First-principles data

Q: What does LDA give for Sr3Bi2 [R-3c]?
A: The calculated smallest direct gap is 0.460 eV.

Task: estimate the B1WC result for ZnSnP2 [Aem2].
Answer: calculated smallest direct gap 1.282 eV
Measurements on ZnSnP2 (I-42d) find a band gap of 1.68 eV.

Q: What does HSE06 give for Sc2TaNbO8 [Pnc2] (+2.4% biaxial strain in the (001) plane, other dimensions held)?
A: The calculated smallest direct gap is 4.402 eV.

Q: What does HSE06 give for ZnB2SiO6 [R-3] (on the lattice of NiB2SiO6)?
A: The calculated smallest direct gap is 7.644 eV.

Task: estimate the HSEsol result for As2S2Se [R-3m].
Answer: calculated smallest direct gap 1.268 eV and hole mass (harmonic mean over directions) 0.436 m_e

Q: What does PBEsol give for ZrCe2O6 [P-3m1]?
A: The calculated smallest direct gap is 1.879 eV.

Task: estimate the OFR2 result for Ruddlesden-Popper ZrBa2O4 [I4/mmm] (+1% uniaxial strain along [001]).
Answer: calculated smallest direct gap 3.337 eV

Q: What does B3PW91 give for gallium(II) sulfide (GaS) [R-3m] (+2.4% uniaxial strain along [11-20], other dimensions held)?
A: The calculated smallest direct gap is 2.672 eV.
In experiments on GaS (3-layer polytype, R-3m), the band gap is 2.55 eV (film, room-temperature photoluminescence).

Q: What does HSE06 give for MgCa2O2I2 [C2/m]?
A: The calculated smallest direct gap is 4.492 eV and the median energy of the optical transitions is 7.837 eV.

Task: estimate the vdW-DF-cx result for Tl3AsS3 [R3m].
Answer: calculated smallest direct gap 0.670 eV

Q: What does HSE06@PBE give for AuKH2S2 [Pm]?
A: The calculated smallest direct gap is 2.335 eV.

Q: What does HLE16 give for KAuSe2O8 [P-1]?
A: The calculated smallest direct gap is 1.929 eV.

Q: What does PBEsol give for pyrochlore TaTlO3?
A: The calculated smallest direct gap is 1.182 eV.

Task: estimate the AM05 result for Nb9AsO25 [P4/n] (+3% uniaxial strain along [110]).
Answer: calculated smallest direct gap 2.295 eV

Q: What does HSE06 give for vacancy-ordered double perovskite cesium hexachloroplatinate (+1.6% uniaxial strain along [110])?
A: The calculated smallest direct gap is 3.453 eV.
Measurements on unstrained Cs2PtCl6 (Fm-3m) find an optical gap of 2.16 eV (powder).

Task: estimate the HSE06 result for ScYN2 [C2/m].
Answer: calculated smallest direct gap 1.672 eV

Q: What does revPBE0 give for Al5InPSb5 [P3m1]?
A: The calculated smallest direct gap is 1.129 eV.

Task: estimate the HSE06 result for wurtzite indium phosphide.
Answer: calculated smallest direct gap 1.474 eV
In the lab, InP (P63mc) shows a band gap of 1.42 eV (nanostructure, 300 K, photoluminescence).

Q: What does HSEsol give for AgLi2IrH6 [P-3m1] (-1% biaxial strain in the (0001) plane)?
A: The calculated smallest direct gap is 3.631 eV.

Q: What does DD-r2SCANH give for LaSeCl [Pmmn] (on the lattice of YSeCl)?
A: The calculated smallest direct gap is 3.206 eV.

Q: What does PBEsol give for UH2O4 [Cmce] (+1% biaxial strain in the (100) plane)?
A: The calculated smallest direct gap is 1.837 eV.

Q: What does PBE0 give for PbK2Br4 [C2/m]?
A: The calculated smallest direct gap is 4.574 eV.

Task: estimate the HSE06 result for SnGa2CdAs4 [I-42m].
Answer: calculated smallest direct gap 0.567 eV

Task: estimate the PBEsol0 result for CSi5 [R32] (-0.5% biaxial strain in the (0001) plane).
Answer: calculated smallest direct gap 2.220 eV

Q: What does HSE06 give for LuLiS2 [R-3m] (-4.5% biaxial strain in the (0001) plane)?
A: The calculated smallest direct gap is 3.804 eV, the hole mass (harmonic mean over directions) is 0.494 m_e, the energy relative to the unstrained cell is 39.87 meV/atom and the mean in-plane stress, positive in tension is -7.808 GPa.

Q: What does r2SCAN+D4 give for CSe2 [P42/mnm] (at 1.5 GPa)?
A: The calculated smallest direct gap is 2.065 eV.

Q: What does r²SCAN give for Al2Ga4PSb5 [P3m1] (+2.25% uniaxial strain along [1-100], other dimensions held) (remark: doubtful: the gap is so narrow that the bands may be crossed or inverted)?
A: The calculated smallest direct gap is 0.027 eV.

Task: estimate the B1WC result for Zr2N2BrI [Pmm2].
Answer: calculated smallest direct gap 2.374 eV

Task: estimate the HSE06 result for ordered Mg0.6Hg0.4Se [I-4m2].
Answer: calculated smallest direct gap 1.438 eV

Q: What does LDA give for Al4GeSb2Se [I-42m]?
A: The calculated smallest direct gap is 0.689 eV.

Q: What does DSH give for CH3N3O2Se [P-1] (at 4 GPa)?
A: The calculated smallest direct gap is 6.863 eV.

Task: estimate the evGW0@PBEsol result for ScGe2SbTe5 [P3m1].
Answer: calculated smallest direct gap 0.661 eV